Computed values

In experiments on Be2C (Fm-3m), the volume is 6.77 Å³/atom (diffraction).
Task: estimate the r2SCAN+rVV10 result for Be2C (space group Fm-3m).
Answer: V/N 6.7 Å³ per atom